r²SCAN run on LaMgGa₄ (P6/mmm) finished: bulk modulus K = 68 GPa
r²SCAN+rVV10 run on Sc₉Tl₃C₂ (P3̄m1) finished: bulk modulus K = 87 GPa
r²SCAN+rVV10 run on RhPdB (P2₁/m) finished: bulk modulus K = 228 GPa
r²SCAN+U run on Lu₂₄Cu₇WO₄₈ (P1) finished: bulk modulus K = 162 GPa
PBEsol run on ZrTi₄N₆ (C2/m) finished: bulk modulus K = 241 GPa
r²SCAN run on orthorhombic Lu₂W₃O₁₂ finished: bulk modulus K = 35 GPa
r²SCAN+rVV10 run on CdIn₂SiAs₄ (I4̄) finished: bulk modulus K = 65 GPa
r²SCAN+rVV10 run on CaIn₂P₂ (P6₃/mmc) finished: bulk modulus K = 62 GPa
r²SCAN+U run on Ba2ZnWO6 (Fm-3m) finished: bulk modulus K = 142 GPa
r²SCAN+U run on Mn(NO₃)₂ (Pa3̄) finished: bulk modulus K = 34 GPa
r²SCAN run on BaLaSn (I4/mmm) finished: bulk modulus K = 30 GPa
r²SCAN+rVV10 run on CuMnO₂ (C2/m) finished: bulk modulus K = 136 GPa [experimental value: bulk modulus 116 GPa (monoclinic distorted delafossite, powder, synchrotron XRD in diamond anvil cell)]